DFT results

[PBE+D3] GaCuS2 [P3m1], (0001) biaxial strain, ε_∥ = -3%, ε_⊥ = 0 (remark: doubtful): mean density of states in a window of roughly ±0.2 eV centred on E_F = 0.081 states/eV per atom
[DFT (PBEsol)] BeSiN2 [P-6m2]: calculated band gap = 0.00 eV
[PET-OMat-S (machine-learned potential)] Sn2Pb6Se3Te5 [Amm2], +1% biaxial strain parallel to (001): ΔE vs. the undeformed cell = 2.146 meV/atom, average of the two in-plane principal stresses (tension taken as positive) = 0.981 GPa
[DFT (PBEsol)] CoAl [P63/mmc], spins alternating (11-20) planes: density ρ = 5.992 g/cm3, average nearest-neighbour interatomic distance = 2.467 Å [measured: CoAl (B2, Pm-3m): density 6.14 g/cm³ (from lattice parameters)]
[DFT (PBEsol)] MgCrO4 [Cmcm]: V/N = 12.1 Å^3/atom [measured: volume 11.78 Å³/atom (diffraction)]
[DFT (PBE)] TaLaO4 [Cmc21] (remark: doubtful: it includes the strain energy of another functional's geometry): formation energy from the elements = -3.26 eV atom⁻¹
[PET-OMat-S (machine-learned potential)] CsCl-type AgLi: V/N = 16.1 Å^3/atom [measured: volume 15.90 Å³/atom (diffraction)]
[optB88-vdW] SnPtMgLi [F-43m]: mean density of states in a window of roughly ±0.2 eV centred on E_F = 0.279 states/eV per atom
[PET-OMat-S+D3(BJ) (machine-learned potential)] ZnCaCs2Br6 [Fm-3m]: arithmetic mean of the Voigt and Reuss shear moduli = 12.47 GPa, isotropic Young's modulus in the Voigt–Reuss–Hill (VRH) scheme = 32.34 GPa
[MACE-MPA-0 (machine-learned potential)] NiPt3Pd2Au2 [Fmm2], +1.5% biaxial strain in the (010) plane: V/N = 16.0 Å^3/atom
[DFT-LDA] ScInBN3 [P3m1]: m_e* = 0.38 m_0
[DFT (PBEsol)] SiGe [P3m1], P = 2 GPa: a-axis lattice constant = 3.893 Å, c-axis lattice parameter = 12.76 Å, density ρ = 3.996 g/cm3, average nearest-neighbour interatomic distance = 2.368 Å, minimum distance from Ge to its nearest neighbors = 2.383 Å, d_max from Ge to its first coordination shell = 2.448 Å
[PET-MAD-S 1.6 (machine-learned potential)] MoWTe4 [P-6m2] (remark: doubtful: it includes the strain energy of another functional's geometry): formation energy from the elements = -0.19 eV atom⁻¹
[HSE06@PBE] PtK2C2 [P-3m1], +1% [11-20] uniaxial strain: calculated band gap = 1.70 eV
[MACE-MPA-0 (machine-learned potential)] TiNiCuGa [P4mm]: bulk modulus = 123 GPa
[GFN1-xTB (tight binding)] Ga2PAs [Pm], -1.2% biaxial strain parallel to (010): ΔE vs. the undeformed cell = 2.623 meV/atom, average of the two in-plane principal stresses (tension taken as positive) = -1.520 GPa
[DFT (PBE)] Al3Lu [Pm-3m], lattice parameters set to ScAl3 values: average nearest-neighbour interatomic distance = 2.904 Å, average nearest-neighbor distance at the 12-coordinate Lu site = 2.904 Å
[PET-MAD-S 1.6 (machine-learned potential)] MgSrS2 [R-3m], +2% [11-20] uniaxial strain: V/N = 22.5 Å^3/atom
[DFT (PBE)] GaLiAsCl [I212121]: bulk modulus = 26 GPa
[PET-OMat-S (machine-learned potential)] HfTiSi2O8 [I-4m2], +1.2% biaxial strain in the (001) plane: V/N = 10.7 Å^3/atom
[DFT (PBE)] Al2Ga2N3As [P3m1], +1.2% [0001]/[1-100] shear strain: ΔE vs. the undeformed cell = 0.333 meV/atom, shearing stress = 0.642 GPa
[DFT (PBE)] SrBa4O5 [I4/mmm] (remark: doubtful): m_e* = 0.50 m_0
[DFT (PBE)] Cd3S3O10 [P21]: calculated direct gap E_g,dir = 3.582 eV
[DFT-LDA] Al3P2As [I-4m2] (remark: without LO-TO splitting): highest-frequency Γ mode without LO–TO splitting = 441 cm-1